With r2SCAN+rVV10, we obtain for trigonal VMgCaI₆ (space group P312) (under biaxial strain of +2% in the (0001) plane) a largest single-site spin moment (m_max) of 2.662 Bohr magnetons.
With r2SCAN, we obtain for NiPbF6 (space group R-3) a largest single-site spin moment (m_max) of 1.745 Bohr magnetons.
Calculations on rhombohedral ErAgTe₂ (space group R-3m) with PBEsol+SOC yield a largest single-site spin moment (m_max) of 2.377 Bohr magnetons.
With LAK, we obtain for Li3RhO4 (space group Cmmm) (remark: not the ground state) a largest single-site spin moment (m_max) of 1.016 Bohr magnetons.
With r2SCAN, we obtain for orthorhombic VMg₃O₄ (space group Cmmm) (remark: not the ground state) a largest single-site spin moment (m_max) of 2.391 Bohr magnetons.
Calculations on MnO2 (space group Pnnm) (at 4.5 GPa) with TASK yield a largest single-site spin moment (m_max) of 3.091 Bohr magnetons. Experimentally, MnO2 (P42/mnm) at ambient pressure has an ordered moment of 2.34 μB (for Mn).
With r2SCAN+rVV10, we obtain for hexagonal WTiS₂Te₂ (space group P-6m2) a largest single-site spin moment (m_max) of 0.099 Bohr magnetons.
With r2SCAN+SOC, we obtain for rhombohedral CrBaF₆ (space group R-3m) a largest single-site spin moment (m_max) of 1.999 Bohr magnetons and a highest atom-resolved orbital moment mL in absolute value of 0.155 Bohr magnetons.
Calculations on rhombohedral Sn₂FeLiO₆ (space group R3) with PBEsol+SOC (remark: not the ground state) yield a largest single-site spin moment (m_max) of 3.993 Bohr magnetons and a highest atom-resolved orbital moment mL in absolute value of 0.018 Bohr magnetons.
Calculations on tetragonal iron(III) tantalate (space group I-4m2) (-3.6% biaxial strain in (001), no Poisson relaxation) with PBEsol+U yield a largest single-site spin moment (m_max) of 4.170 Bohr magnetons. Experiment gives unstrained FeTaO4 (P42/mnm) an ordered moment of 2.96 μB (for Fe, 77 K).
With r2SCAN, we obtain for rhombohedral AlTiBiLaO₆ (space group R3) a largest single-site spin moment (m_max) of 0.676 Bohr magnetons.
With r2SCAN+rVV10, we obtain for orthorhombic manganese metasilicate (space group Pmma) (lattice parameters set to CuSiO₃ values) a largest single-site spin moment (m_max) of 4.238 Bohr magnetons.